DFT results

With r²SCAN, we obtain for monoclinic Cr2SeO4F2 in C2/c a calculated gap between filled and empty bands at the mesh's k-points, which can be wider than the band gap (0 if under 0.1 eV) of 0.72 eV.
Calculations on InGa3Se2S2 in P3m1 with HSE06@PBE yield a calculated band gap of 1.6 eV.
With GGA-PBEsol, we obtain for monoclinic cuprous chromite in C2/m ((001) biaxial strain, ε = +0.5%) a net moment of 0.0 μB/atom.
Calculations on Hf7ZrC8 in C2/m (at 5 GPa) with LDA yield a density of states within about 0.4 eV of the Fermi level of 0.140 states/eV per atom.
Calculations on SiGe3C4 in P-43m with GGA-PBEsol yield a hole mass (harmonic mean over directions) of 0.465 m_e.
With GW (G0W0 from PBEsol), we obtain for AlB4N3As2 in Cm (at 3 GPa) a calculated band gap of 0.6 eV.
Calculations on Hg4ZnTe5 in I-4m2 with GGA-PBE yield a lattice constant a of 4.641 Å, a lattice constant c of 32.80 Å, a density of 7.078 g/cm³ and a mean distance to the nearest neighbour of 2.827 Å.
Calculations on tetragonal Pt2LiZn in P4/mmm with PET-OMAD-S (machine-learned potential) (remark: without LO-TO splitting) yield a top optical phonon of 461 cm-1.
Measurements on Fe (Im-3m) find a volume of 11.78 Å³/atom (diffraction). With MEAM (force field), we obtain for tetragonal iron in I4/mmm (remark: doubtful) a volume of 12 Å³/atom.
With GGA-PBEsol, we obtain for rhombohedral Mg2SeTe in R3m a calculated smallest direct gap of 1.655 eV.
With HSE06@PBE, we obtain for cubic strontium zirconate in Pm-3m (cell parameters taken from BaZrO3) a calculated band gap of 5.1 eV.
Calculations on monoclinic MgGeTe3 in Pm ((001) biaxial strain, ε = -1.2%) with PBE0 (remark: doubtful: the step to a band edge, which was taken from another method's bands, may not hold here) yield a calculated band gap of 1.4 eV.